| formula | symmetry | system | measured | functional | remark | result |
|---|---|---|---|---|---|---|
| ordered Zn0.25Hg0.75Se | P-43m, #215 | - | - | DFT-PBEsol | - | mass density 7.498 g/cm³; average distance from each atom to its closest neighbor 2.535 Å; a-axis lattice constant 6.016 Å; average distance from Zn to its 4 nearest neighbors 2.462 Å; average distance from Hg to its 4 nearest neighbors 2.656 Å |
| TaMoW2 | P4/mmm | - | - | DFT-PBEsol | - | volume per atom 16 Å³/atom |
| zinc-blende boron nitride | - | under uniaxial strain of +1.5% in the [110] direction | - | DFT-PBEsol | - | strain energy Es 3.542 meV/atom; σ_uniaxial (tensile > 0) 12.90 GPa |
| MAX-phase CGeTi2 | - | - | - | vdW-DF-C09 | doubtful: it includes the strain energy of another functional's geometry | ΔEf -0.9 eV/atom |
| anatase (titanium dioxide) | - | - | formation enthalpy = -939.7 kJ/mol (anatase, 298 K) | DFT-r2SCAN | - | ΔEf -3.4 eV/atom |
| zinc-blende boron phosphide | F-43m, #216 | - | volume = 11.77 Å³/atom (diffraction) | DFT-PBE | - | volume per atom 12 Å³/atom |
| wurtzite InN | P63mc | - | band gap = 0.69 eV | DFT-HSE06 | - | calculated smallest direct gap 0.729 eV |
| AuSn3 | Pm-3m, #221 | - | - | DFT-PBEsol | - | K0 71 GPa |
| hcp lutetium | - | - | volume = 29.69 Å³/atom (diffraction) | optB88-vdW | - | volume per atom 28 Å³/atom |
| Li3As (lithium arsenide) | P6_3/mmc, #194 | under uniaxial strain of +3% in the [0001] direction | unstrained Li3As (P63/mmc): volume = 16.27 Å³/atom (diffraction) | PET-OMat-S (machine-learned potential) | - | volume per atom 17 Å³/atom |
| SiC (silicon carbide) | Cmmm, #65 | +4.5% shear deformation between [010] and [100] | unstrained SiC (6H): band gap = 3.03 eV (indirect; same value listed for 0 K and room temperature) | DFT (LDA) | - | calculated band-gap energy 0.0 eV |
| Cd4Se3S | Cm | - | - | DFT-PBEsol | - | K0 54 GPa |
| B19 IrMo | Pmma, #51 | - | - | PW91+SOC | doubtful: the average over energy may be far from the value at the Fermi level itself, and can even change the other way | density of states within about 0.2 eV of the Fermi energy 0.688 states/eV per atom |
| B2CLi2Y | I4/mmm, #139 | - | - | DFT-PBEsol | - | room-temperature resistivity 34 μΩ cm |
| rock-salt magnesium oxide | - | - | band gap = 8.0 eV (NaCl type) | GW (G0W0 from PBEsol) | - | calculated band-gap energy 7.3 eV |
| PdIn | Pm-3m | - | - | PET-OMAD-S (machine-learned potential) | - | volume per atom 17 Å³/atom |